* orthorhombic HfZr2CN2 [Imm2]: DFT (PBE) calculated energy band gap 0.00 eV
* trigonal Al3AsSb2 [P3m1], +4.5% shear strain between [0001] and [1-100]: GW (G0W0 from LDA) calculated energy band gap 0.67 eV
* monoclinic SbGaSe2Te [Cm], -1.5% biaxial strain in the (100) plane, other dimensions held: vdW-DF-cx calculated energy band gap 0.00 eV
* cubic Ge3N4 [I-43d], +2.4% uniaxial strain along [110], other dimensions held: DFT (PBEsol) calculated energy band gap 1.52 eV
* orthorhombic ZnBi [Pbca], +4.5% biaxial strain in the (001) plane, other dimensions held: DFT (PBEsol) calculated energy band gap 0.00 eV
* ferroelectric NaNO2: PBE0@PBE calculated energy band gap 5.20 eV [observed: optical gap 3.14 eV (293.15 K, optical absorption edge)]
* ordered Hf0.5Ti0.5Te2, nanosheet: hybrid DFT (HSE06) calculated energy band gap 0.00 eV
* orthorhombic InI [Cmcm], -0.8% uniaxial strain along [010]: HSE06@PBE calculated energy band gap 1.65 eV